First-principles data

Compound & Space group & Case & Functional & Remark & Result & experiment \\
\hline
SnC & R3m & neutral Cu interstitial defect, 32-atom cell, C-rich & r2SCAN & - & formation energy 2.6 eV & - \\
MgZnO$_{2}$ & C2/m & (010) surface plane, 4.6 Å film & HSE06@PBE & doubtful: the step to a band edge, which was taken from another method's bands, may not hold here & theoretical band gap 1.8 eV & MgZnO2 (alloy, P63mc): band gap = 4.5 eV (film) \\